Formula; Space group; System; Functional; Result; observed
WZrO5; I4mm; -; LAK; electron effective mass 0.49 electron masses; -
Sn2PbBaO6; P4/mmm; -; GGA-PBEsol; calculated smallest direct gap 1.927 eV; -
LiNa2SbO4; P-6m2; -1% biaxial strain in the (0001) plane; GGA-PBE; volume 13.4 Å³ per atom; -
MoWSe4; -; two-dimensional (2D) nanosheet; HSE; ionization energy 5.62 eV; -
TaRuBa2O6; P4/mmm; +1% biaxial strain in the (001) plane; PET-OMat-S (machine-learned potential); "energy relative to the unstrained cell 2.939 meV/atom; mean in-plane stress, positive in tension 3.414 GPa"; -
AlBO3 (aluminium orthoborate); R-3c; on the lattice of FeBO3; GGA-PBEsol; "mean distance to the nearest neighbour 1.522 Å; mean distance from the Al site to its 6 nearest neighbours 2.007 Å"; -
L10 iron platinum; -; -; AM05; "density of states within about 0.2 eV of the Fermi level 0.651 states/eV per atom; mean Fermi velocity 5.077 10⁵ m/s; spin polarisation near the Fermi level -37.54 %; largest spin moment on one atom 2.916 μB"; ordered moment = 2.8 μB (for Fe, by neutron diffraction, on a bulk sample)
TiSiO4; Cmmm; -; GW (G₀W₀@LDA); calculated band gap 2.93 eV; -